First-principles data

Calculations on trigonal ordered SnS1.5Se0.5 [P3m1, No. 156] (+0.75% isotropic strain within the (0001) plane) with PET-OMAD-S+D3(BJ) (machine-learned potential) yield a volume per atom of 21.9 Å³ per atom.

With MACE-MPA-0 (machine-learned potential), we obtain for trigonal indium gallium aluminum phosphide (InGa2Al3P6) [P31m, No. 157] an arithmetic mean of the Voigt and Reuss shear moduli of 41.68 GPa, an E_VRH of 107.6 GPa, an elastic stiffness coefficient c11 of 143.6 GPa, an elastic stiffness coefficient c12 of 65.02 GPa, an elastic stiffness coefficient c13 of 45.76 GPa and an elastic stiffness coefficient c33 of 173.0 GPa.

Calculations on MgCdGe2O4 [Pm] with HSE06@PBE yield a calculated minimum vertical band gap of 3.171 eV.

Calculations on orthorhombic ordered Ta0.25Nb0.75Co3 [Pmm2, No. 25] (-3.6% [010] uniaxial strain) with r2SCAN yield a DOS within ~0.4 eV of EF of 0.885 states/eV per atom, an E_strain of 18.90 meV atom⁻¹ and a σ_uniaxial (tensile > 0) of -14.66 GPa.

With SevenNet-0 (machine-learned potential), we obtain for orthorhombic hafnium tantalum chromium nitride (HfTaCrN3) [Imm2, No. 44] a volume per atom of 10.6 Å³ per atom.

With PBE, we obtain for tetragonal barium zirconium tin oxide (Ba2ZrSnO6) [P4/mmm, No. 123] a ΔHf of -2.70 eV/atom.

Calculations on 3R-WS2 [R3m, No. 160] (+1.6% [11-20] uniaxial strain) with HSE06@PBE yield a calculated minimum vertical band gap of 2.338 eV. Experimentally, unstrained WS2 (3R, R3m) has a smallest direct gap of 2.06 eV (77 K, A exciton transition energy, exciton binding not added).

With LDA, we obtain for cubic GaP (remark: without LO-TO splitting) a top zone-centre optical mode of 365 cm^-1. Measurements on GaP (F-43m) find a highest zone-centre phonon of 365 cm⁻¹ (zincblende, quoted experimental phonon frequency).

Calculations on wurtzite AlN with r2SCAN yield a hole conductivity effective mass (directional harmonic mean) of 0.705 m_e, an arithmetic mean of the Voigt and Reuss shear moduli of 134.0 GPa, an E_VRH of 332.1 GPa, an elastic stiffness coefficient c11 of 412.3 GPa and an elastic stiffness coefficient c12 of 139.8 GPa. Experimentally, it has a shear modulus of 130 GPa (polycrystal, ultrasonic), a Young's modulus of 308 GPa (hexagonal, ceramic), a C11 of 390 GPa (hexagonal, single crystal, extracted by fitting measured SAW data, surface acoustic wave velocities) and a C12 of 140 GPa (wurtzite, 300 K).

Calculations on trigonal GaIn2AsSb2 [P3m1, No. 156] with r²SCAN+rVV10 (remark: without LO-TO splitting) yield a top zone-centre optical mode of 216 cm^-1.

With AM05, we obtain for alpha-Al (under 16 GPa pressure) a volume per atom of 14.0 Å³ per atom. When Al (Fm-3m) at ambient pressure is measured, the volume is 16.60 Å³/atom (diffraction).

Calculations on trigonal ordered Hg0.5Mg0.5S [P3m1, No. 156] with PBE yield a volume per atom of 25.0 Å³ per atom.

Calculations on Si2GeSn [P-4m2] (-2% uniaxial strain along [001]) with PBEsol yield an E_strain of 2.625 meV atom⁻¹ and a σ_uniaxial (tensile > 0) of -1.668 GPa.

Calculations on trigonal ordered ScTeCl0.5I0.5 [P3m1, No. 156] with GLLB-SC yield a conduction-band effective mass of 0.73 m_e.

With SevenNet-l3i5 (machine-learned potential), we obtain for CdMnO2 [R-3m] a volume per atom of 12.5 Å³ per atom.

With r2SCAN, we obtain for cubic Na3PSe4 [I-43m, No. 217] a ΔHf of -0.91 eV/atom.

Calculations on tetragonal ordered Cd0.5Zn0.5Se [P-4m2, No. 115] with PET-OMat-S (machine-learned potential) yield a volume per atom of 26.6 Å³ per atom.

With HSE06@PBE, we obtain for monoclinic Al2Ga4P5As [Cm, No. 8] (+1% isotropic strain within the (001) plane) a calculated band-gap energy of 2.02 eV.

Calculations on InScAl2N4 [Cm] with PET-OMAD-S (machine-learned potential) yield a volume per atom of 12.6 Å³ per atom.

With PBEsol, we obtain for orthorhombic ordered Hf0.25Zr0.25Ti0.5Si2 [Amm2, No. 38] a volume per atom of 15.0 Å³ per atom.

Calculations on tetragonal HfSiO4 [I-4m2, No. 119] (under biaxial strain of +1.5% in the (001) plane, other dimensions fixed) with LDA (remark: without LO-TO splitting) yield a top zone-centre optical mode of 781 cm^-1. As measured, unstrained HfSiO4 (I41/amd) has a highest zone-centre phonon of 1018 cm⁻¹ (Raman spectroscopy).

With PBEsol, we obtain for α-Al2O3 [R-3c, No. 167] a ΔHf of -3.10 eV/atom. Experimentally, it has a formation enthalpy of -399.09 kcal/mol, or -3.4612 eV/atom (corundum (α), 298 K).

Calculations on an ultrathin sheet of SnZrSe2Te2 (εxx = +4.8%, other strain components zero, x ∥ shortest lattice vector) with PBEsol yield a work function Φ of 5.59 eV.

Calculations on MgCd2ZnS4 [P3m1] (P3m1 order with 10% unlike pairs) with PBEsol yield a theoretical density of 4.047 g/cm³, a mean nearest-neighbour (NN) spacing of 2.425 Å, a cell length a of 3.997 Å and a unit cell dimension c of 26.26 Å.